Simulation summary

## FeZrCl6 (C2/c)
r2SCAN+U+rVV10 results
volume: 25.0 Å³ per atom
observed: FeZrCl6 (P-31c): volume 25.20 Å³/atom (diffraction)